Computed values

Zr6MoWN12 in Cm, monoclinic, +1% uniaxial deformation along [010] / DFT (PBEsol) / calculated energy band gap: 1.40 eV
Hf5Ga2C3 in R-3m, rhombohedral / r2SCAN meta-GGA / volume per atom: 15.4 Å³ per atom
ZrTiPd2Si2 in I-4, tetragonal / HSE06 hybrid DFT / calculated energy band gap: 0.00 eV
Hf2SnGeO8 in Pmmm, orthorhombic / TPSS (remark: doubtful: it includes the strain energy of another functional's geometry) / total-energy difference E − E(ordered Immm): 12.04 meV/atom
InTlH6 in Fm-3m, cubic / DFT-LDA / bulk modulus B: 47 GPa
ZrTiCo2 in Fm-3m / DFT (PBEsol) / volume per atom: 14.1 Å³ per atom
Tl2ZnF4 in I4/mmm, tetragonal / WC / effective mass of electrons: 0.48 m_0
MgHg3Se2Te2 in Cmm2 / PET-OMAD-S (machine-learned potential) / volume per atom: 31.0 Å³ per atom
zinc molybdate in I4_1/a, tetragonal / r2SCAN meta-GGA / mass per unit volume: 5.563 g/cm^3 [experiment: ZnMoO4 (P-1): density 4.34 g/cm³]
MnFe14Co in Cmmm / MEAM (force field) (remark: without LO-TO splitting) / ω_max(Γ): 292 cm^-1
SnPb4Se4Te in R3m, rhombohedral / optPBE-vdW / volume per atom: 31.0 Å³ per atom
Sc6BC in P2/m, monoclinic, under biaxial strain of +1.6% in the (001) plane, other dimensions fixed / DFT (PBEsol) / density of states within about 0.2 eV of the Fermi energy: 1.226 states/eV per atom / E_strain: 4.868 meV/atom / mean biaxial stress (tension positive): 2.645 GPa
ZrTaPt8 in Cmmm / rMS-RPBEl (remark: doubtful: the k-mesh, or the interpolation on it, may be too coarse) / density of states within about 0.2 eV of the Fermi energy: 1.189 states/eV per atom
La2Y2In2O in I4/mmm / HSE06 hybrid DFT / heat of formation: -1.31 eV atom⁻¹
La2Zr2Se7 in Fd-3m / r2SCAN meta-GGA / effective mass of electrons: 0.31 m_0
Zn4HgSeTe4 in I4mm / r²SCAN+rVV10 / volume per atom: 24.8 Å³ per atom
beta-tellurium trioxide, -0.8% uniaxial deformation along [0001] / HSE06 hybrid DFT / effective mass of electrons: 0.54 m_0
Na2BeGeSb2 in P3m1, trigonal / DFT (PBEsol) / Debye temperature from elastic constants: 233.0 K
Sr3V2O8 in R-3m / PBE0 / calculated smallest valence-to-conduction band gap at the same k-point: 6.311 eV [experiment: optical gap 3.75 eV (powder, diffuse reflectance edge)]
ordered Si0.5Ge0.5 in Pmma, orthorhombic / DFT-LDA / calculated energy band gap: 0.26 eV [experiment: Si0.5Ge0.5 (alloy, amorphous): optical gap 1.43 eV (film, hydrogenated a-Si,Ge:H, about 50 at.% Ge, magnetron sputtered, Tauc plot)]
IrNi5CuPd in Immm, orthorhombic / MACE-MPA-0 (machine-learned potential) / volume per atom: 12.2 Å³ per atom
SnPt4S10 in C2/m, monoclinic, at 3 GPa / rev-vdW-DF2 (remark: doubtful: the gap is so narrow that the bands may be crossed or inverted) / calculated energy band gap: 0.09 eV
Ti4NiAg in P4/mmm, tetragonal, (110) in-plane biaxial strain of -2% / r2SCAN meta-GGA / cell parameter a: 2.975 Å / lattice parameter c: 10.52 Å / mass per unit volume: 6.392 g/cm^3 / average nearest-neighbour interatomic distance: 2.660 Å / shortest Ti–X distance (X in the first shell): 2.551 Å / d_max from Ti to its first coordination shell: 3.014 Å
Cu2CdSiS3Se in Cm, monoclinic / vdW-DF3-opt1 / volume per atom: 19.6 Å³ per atom